Experiment gives LuNi2Sn (Fm-3m) a volume of 15.97 Å³/atom (diffraction). DFT (r2SCAN) predicts that Heusler LuNi2Sn (Fm-3m) has a cell volume per atom of 15.9 Å³ per atom.
r²SCAN+rVV10 gives Ge3As2Te6 (R3m, rhombohedral) a 4s-projected local density of states at the Fermi level per eV per germanium atom of 0.025, a 4p-projected local density of states at the Fermi level per eV per germanium atom of 0.034, a 4s-projected local density of states at the Fermi level per eV per arsenic atom of 0.003, a 4p-projected local density of states at the Fermi level per eV per arsenic atom of 0.11, a 5s-projected local density of states at the Fermi level per eV per tellurium atom of 0.005 and a 5p-projected local density of states at the Fermi level per eV per tellurium atom of 0.066.